Calculated properties

PdMg (P4/mmm)
functional: DFT-r2SCAN
DOS within ~0.2 eV of E_F: 0.283 states/eV per atom
average Fermi velocity: 8.439 10⁵ m/s

monoclinic YLuO3 (P21/m)
functional: DFT-PBE
theoretical energy gap: 4.38 eV

ScBi2AlO6 (R3)
functional: vdW-DF-C09
Θ_D (elastic): 390.4 K

cubic SnOS (P213)
functional: DFT-PBE
unit-cell parameter a: 5.807 angstrom
mass density: 5.657 g/cm3
avg. NN distance r_NN: 2.313 angstrom
minimum first-shell distance around S: 2.658 angstrom
distance from S to its farthest first-shell neighbor: 3.290 angstrom
experimental value: SnOS (phase not stated): density = 5.31 g/cm³ (experimental, not X-ray)

monoclinic NbAlBi (Cc)
functional: PET-OMat-S (machine-learned potential)
bulk modulus B: 86 GPa

RhAl3 (Pm-3m), +1% uniaxial strain along [111]
functional: PET-OMat-S (machine-learned potential)
atomic volume: 14.6 A^3/atom

Fe (Im-3m), +0.8% biaxial strain in the (001) plane
functional: DFT (LDA)
DOS within ~0.2 eV of E_F: 1.031 states/eV per atom
average Fermi velocity: 4.164 10⁵ m/s
degree of spin polarisation around E_F: 32.50 %
max. atomic spin moment m_s: 1.958 μB
energy relative to the unstrained structure: 1.348 meV per atom
direction-averaged in-plane stress σ_ip (positive for tension): 2.727 GPa
experimental value: unstrained Fe (Im-3m): ordered moment = 2.2 μB (for Fe, polarized neutron diffraction)

orthorhombic TiSiO4 (Cmmm), +2% axial strain in the [001] direction
functional: DFT-PBEsol
energy relative to the unstrained structure: 4.903 meV per atom
σ_uniaxial (tensile > 0): 8.545 GPa

rhombohedral Nb5C2N3 (R-3m)
functional: PET-MAD-S 1.6 (machine-learned potential)
E_f: -0.99 eV per atom

trigonal WMo2 (P-3m1), +1% biaxial strain in (0001), no Poisson relaxation
functional: SCAN
theoretical energy gap: 0.00 eV

monoclinic HfZrSiGe (Pm)
functional: PET-MAD-S 1.6 (machine-learned potential)
atomic volume: 17.9 A^3/atom

cubic Mn4Ni3Pd (Im-3m), at 12 GPa
functional: DFT (LDA)
atomic volume: 11.0 A^3/atom

hexagonal SrMnO3 (P63/mmc), at the lattice parameters of BaMnO3
functional: DFT-HSE06
theoretical energy gap: 2.81 eV
experimental value: SrMnO3 (4H hexagonal perovskite, P63/mmc): band gap = 2.5 eV (film, UV-Vis transmission)

Cd2BiCl (R3m)
functional: PET-OMat-S (machine-learned potential)
remark: without LO-TO splitting
top zone-centre optical mode: 144 cm^-1

monoclinic RhCuAl2 (C2/m)
functional: DFT-PBEsol
E_f: -0.45 eV per atom

trigonal Al2PAs (P3m1), at 0.5 GPa
functional: GW (G₀W₀@PBEsol)
theoretical energy gap: 2.25 eV